Compound; Symmetry; Case; measured; Method; Remark; Result
ordered InTe0.5S0.5; Pmn21; -; -; PET-OMat-S (machine-learned potential); -; mean atomic volume 31.1 Å³/atom
Zr3TaNi2; Fmm2; -; -; HSE06 hybrid DFT; -; theoretical bandgap 0.00 eV
D022 VPd3; I4/mmm; +2% (001) biaxial strain; unstrained VPd3 (I4/mmm): volume = 14.34 Å³/atom (diffraction); HISS; doubtful: the cell isn't fully relaxed; mean atomic volume 15.5 Å³/atom
NiB; I41/amd; -; NiB (Cmcm): resistivity = 50 μΩ cm (295 K); r2SCAN meta-GGA; -; "phonon contribution to the basal-plane electrical resistivity at room temperature 28.68 uOhm cm; ρc (phonon-limited, 300 K) 44.09 uOhm cm; λ 0.649; electron mean free path at room temperature 3.672 nm"